DFT results

Compound	Space group	Case	Method	Remark	Result	lab value
C15 MgZn2	Fd-3m	-	r2SCAN meta-GGA	-	mean atomic volume 16.0 A^3/atom	MgZn2 (P63/mmc): volume 16.23 Å³/atom (diffraction)
Na3Fe3PdO8	R-3m	-	DFT (PBE)	not the ground state; doubtful: the cells may be in different spin or electronic states, so their differences needn't come from the stated change	mean atomic volume 11.8 A^3/atom	-
Cs2V6O13	C2/m	-	PBE+U	-	lattice parameter along the a axis 16.46 angstrom; b lattice parameter 3.943 angstrom; c-axis length 9.022 angstrom; conventional unit cell angle β 101.0 °	-
Ge5Sn	I-4m2	-	DFT (PBE)	doubtful	electronic density of states near the Fermi level (within about 0.2 eV) 0.057 states/eV per atom	-
CuAu-ordered InGaSb2	P-4m2	-2% biaxial strain in the (001) plane	DFT-LDA	-	mean atomic volume 30.1 A^3/atom	-
tetragonal AgAl3 intermetallic	P4/mmm	at the lattice parameters of CoAl3	DFT (PBE)	-	lowest Γ-point phonon frequency excluding acoustic modes (imaginary reported as negative) 116.0 cm-1	-
rock-salt TiN	-	-	DFT (PBEsol)	-	electronic density of states near the Fermi level (within about 0.2 eV) 0.405 states/eV per atom; average vF 7.283 10⁵ m/s; direction-averaged Drude plasma frequency 7.863 eV; ⟨ρλ⟩ (orientational average) 5.951 10⁻¹⁶ Ω m²	plasma energy 7 eV
rock-salt ScAs	-	-	DFT (PBEsol)	-	electronic density of states near the Fermi level (within about 0.2 eV) 0.138 states/eV per atom; G_VRH 57.74 GPa; polycrystalline Young's modulus (Hill) 143.5 GPa; elastic constant C11 214.8 GPa; elastic constant C12 32.22 GPa; elastic constant C44 42.13 GPa	-
orthorhombic MnGeSSe	Pmn21	-	RPBE	-	electronic density of states near the Fermi level (within about 0.2 eV) 0.118 states/eV per atom; spin polarisation of the electronic states near the Fermi level 5.60 %; highest spin moment of any atom 4.231 μB	-
NiAg	R-3m	-	r2SCAN meta-GGA	-	total magnetic moment per atom 0.24 μB per atom	-
platinum selenide (PtSe2)	-	freestanding sheet	HSE06@PBE	-	electron affinity χ 4.17 eV	-
Rh2O3(II)-type In2O3	-	-	MACE-MPA-0 (machine-learned potential)	-	mean atomic volume 12.8 A^3/atom	In2O3 (R-3c): volume 12.61 Å³/atom (diffraction)
tetragonal In2AlP2Sb	I-4m2	(001)-plane biaxial strain: +1.5%	DFT-LDA	-	lowest Γ-point phonon frequency excluding acoustic modes (imaginary reported as negative) 45.55 cm-1	-
rhombohedral ordered Ga0.6Al0.4As0.8Sb0.2	R3m	(0001)-plane biaxial strain: +1.6%	HSE06 hybrid DFT	-	calculated Eg (direct) 0.555 eV	-
hexagonal ordered Sn0.5Ge0.5	P63/mmc	-	DFT-LDA	doubtful: it includes the strain energy of another functional's geometry	energy relative to wurtzite 110.5 meV/atom	-
cubic yttrium cadmium selenide (Y2CdSe4)	Fd-3m	pressurized to 2 GPa	DFT-LDA	-	lattice parameter along the a axis 11.37 angstrom; ρ 5.481 g/cc; average nearest-neighbor distance 2.630 angstrom; shortest Y–neighbor distance in the first coordination shell 2.781 angstrom; maximum distance from Y to its first-shell neighbors 2.781 angstrom; volume change -2.872 %	Y2CdSe4 (Fd-3m) at ambient pressure: a = 11.66 Å (experimental value from ICSD)